Compound  Space group  Functional  ΔHf [eV per atom]  measured
Ti₂Ga  No. 194  r2SCAN  -0.46  formation enthalpy -117 kJ/mol, or -0.4042 eV/atom (powder, 298 K, direct synthesis calorimetry)
Ca₂CuO₂I  No. 166  r2SCAN  -2.15  -